First-principles data

When NiMoO4 (C2/m) at ambient pressure is measured, the ordered moment is 1.45 μB (for Ni, 1.5 K, neutron powder diffraction). According to r2SCAN, wolframite-type NiMoO₄ (P2/c) (under 20 GPa) has a maximum atom-resolved spin moment of 1.573 μ_B.

Measurements on BP (F-43m) find a band gap of 2.1 eV. At the GLLB-SC level, zincblende BP (F4̄3m) shows a theoretical bandgap of 1.83 eV.

According to r2SCAN, Li7TaO6 (R3) has a mass density of 4.229 g cm⁻³, a nearest-neighbor distance averaged over all atoms of 1.911 Å, an a-axis length of 5.512 Å, a c of 14.57 Å and an average Ta-site bond length (6 nearest neighbors) of 2.009 Å.

When LiTaO3 (trigonal, R3c) is measured, the bulk modulus is 126.36 GPa (298 K, adiabatic, Hill average of single-crystal elastic constants). At the PBEsol level, LiTaO3 (R-3c) shows a bulk modulus B0 of 158 GPa.

At the PET-MAD-S 1.6 (machine-learned potential) level, BaHgZn₂ (R3m) shows a V/N of 26.7 Å³/atom.

According to MACE-MPA-0 (machine-learned potential), Ba₇Y₃O₂ (Cmmm) has a formation energy of -0.64 eV/atom.

At the r2SCAN+rVV10+SOC level, ScInS₂ (P6₃/mmc) (under biaxial strain of -0.5% in the (101̄0) plane) shows a V/N of 22.0 Å³/atom.

According to r2SCAN, Ti₃Co₄ (I4/mmm) has a V/N of 13.2 Å³/atom.

At the LDA level, C6H14Te5 (C2) (at 3 GPa) (remark: doubtful) shows a harmonic average of the effective mass of holes over crystal directions of 2.093 m0.

As measured, unstrained SnTe (Fm-3m) has a volume of 31.55 Å³/atom (diffraction). According to rev-vdW-DF2, SnTe (Pnma) (under biaxial strain of +2.4% in the (100) plane) has a V/N of 33.4 Å³/atom.

According to r2SCAN, Ta2CoZn (P4/mmm) has a DOS near EF (about ±0.2 eV) of 0.738 states/eV per atom and a mean magnitude of the group velocity on the Fermi surface of 3.442 10⁵ m/s.

According to r2SCAN+D3(BJ), HfNbS₄ (P2/m) has an average Hf-site bond length (6 nearest neighbors) of 2.525 Å.